When Zn2Sr (Imma) is measured, the volume is 24.28 Å³/atom (diffraction). Within PBEsol, Zn₂Sr (P6/mmm) is found to have a volume of 24 Å³ per atom.
Ca₃Sr₃As₄P₂ (P-62m) was studied in r2SCAN, where its volume equals 28 Å³ per atom.